HSE06 run on CaMn2F6 (I4/mmm) finished: lowering of the HSE06 energy gap when all spins are set parallel = 0.51 eV, HSE06 band gap in the ferromagnetic state = 5.30 eV
r2SCAN run on Mn2IrGe (I-4m2) finished: total magnetic moment per atom = 0.00 μ_B/atom
r2SCAN+D4 run on Si2H5Cl2 (P1) finished: formation energy from the elements = -0.40 eV/atom
PBEsol run on lithium calcium silicate (I-42m), compare: mixture finished: PBEsol equilibrium volume = 10.16 Å^3/atom, E_f (PBEsol) = -2.751 eV/atom; vs experiment: volume = 10.33 Å³/atom (diffraction)